Computed values

Compound; Symmetry; Case; experimental value; Functional; Remark; Result
HgPbS2; P-4m2, #115; at 1 GPa; -; HSE06; -; (V − V_0)/V_0 -2.038 %
Al3BP3As; Pmm2; -0.5% biaxial strain in the (001) plane; -; r2SCAN; -; "E_strained − E_unstrained 0.491 meV atom⁻¹; half-trace of the in-plane stress tensor (compression negative) -0.832 GPa"
Pb2TeSe4S2; C2, #5; -; -; HSE06; doubtful: it includes the strain energy of another functional's geometry; E_f 0.0 eV atom⁻¹
MgCu2GeTe4; I-42m, #121; at 2 GPa; -; PBEsol; -; average volume per atom 27 Å³ per atom
Mg2ZrO4; Pbam; on the lattice of Mg2TiO4; -; PBEsol; -; "average nearest-neighbour interatomic distance 2.002 Å; mean distance d_avg of the 6 nearest atoms from the Zr site 2.052 Å"
ScHfCu4; P4/mmm, #123; -; -; r2SCAN; doubtful; "unscreened plasma frequency along c 2.008 eV; c-axis resistivity–mean free path product 73.75 10⁻¹⁶ Ω m²"
Cd3Zn2SeTe4; I-4m2; -; -; r2SCAN; -; "lattice parameter a 4.441 Å; unit-cell edge length c 31.57 Å; crystallographic density D_x 5.639 g/cc; average nearest-neighbour interatomic distance 2.703 Å"
cubic perovskite CsHgF3; Pm-3m; -2.4% biaxial strain in the (111) plane; unstrained CsHgF3 (Pm-3m): volume 19.09 Å³/atom (diffraction); LDA; -; average volume per atom 18 Å³ per atom